SnZrSr<sub>2</sub>O<sub>6</sub> in Amm2, orthorhombic
functional: rigid-ion Morse (force field)
G<sub>VRH</sub>: 97.37 GPa
E<sub>Hill</sub>: 244.9 GPa
VRH Poisson's ratio: 0.257
speed of sound (longitudinal, polycrystalline): 7.215 km/s
aggregate shear-wave velocity V<sub>S</sub>: 4.124 km/s
θ<sub>D</sub> from the mean sound velocity: 566.7 K

Ir<sub>3</sub>GdB<sub>4</sub> in P6<sub>3</sub>/m, hexagonal
functional: PBE+U
net magnetization: 0.88 μB/atom

PtSe in P6<sub>3</sub>/mmc, hexagonal
functional: PET-MAD-S 1.6 (machine-learned potential)
E − E(P42/m): 333.4 meV atom⁻¹

ordered SnS<sub>1.5</sub>Se<sub>0.5</sub> in Ima2, orthorhombic, (001)-plane biaxial strain: +1%
functional: DFT (PBEsol)
remark: doubtful
hole effective mass m<sub>h</sub>* harmonically averaged over directions: 0.761 m0

Al8Se5S3 in P3m1
functional: PBEsol+D3
average electron effective mass: 0.64 m0

Ti<sub>2</sub>ZrBa<sub>3</sub>O<sub>9</sub> in P4/mmm, tetragonal, [110], [001] shear strain component = +4.5%
functional: TASK
computed smallest direct gap: 2.588 eV

PbGaV<sub>6</sub> in Pm-3, cubic
functional: PET-OMat-S (machine-learned potential)
speed of sound (longitudinal, polycrystalline): 4.490 km/s
aggregate shear-wave velocity V<sub>S</sub>: 1.507 km/s
θ<sub>D</sub> from the mean sound velocity: 207.6 K

AgTa<sub>3</sub> in Pm-3m, cubic
functional: DFT (PBEsol)
density: 15.58 g/cm^3
mean nearest-neighbor separation: 2.905 Å
a: 4.109 Å
average of the 12 shortest interatomic distances from the Ta site: 2.905 Å

2H-YCuO2 in P63/mmc, at 3 GPa
functional: DFT (PBE)
a: 3.515 Å
c lattice constant: 11.40 Å
density: 5.022 g/cm^3
mean nearest-neighbor separation: 1.935 Å
lab value: YCuO2 (P63/mmc) at ambient pressure: a = 3.522, c = 11.42 Å (powder)

In<sub>2</sub>GaAs<sub>3</sub> in Cmcm, orthorhombic, at 3 GPa
functional: DFT (PBEsol)
cell volume per atom: 23.9 Å³ per atom

TlAgSe<sub>2</sub> in I-4m2, tetragonal
functional: r2SCAN meta-GGA
cell volume per atom: 25.3 Å³ per atom
lab value: TlAgSe2 (P-31m): volume = 28.01 Å³/atom (diffraction)

BiP<sub>3</sub>Se<sub>2</sub>Te<sub>4</sub> in Imm2, orthorhombic, at 4 GPa
functional: PET-OMAD-S (machine-learned potential)
cell volume per atom: 23.0 Å³ per atom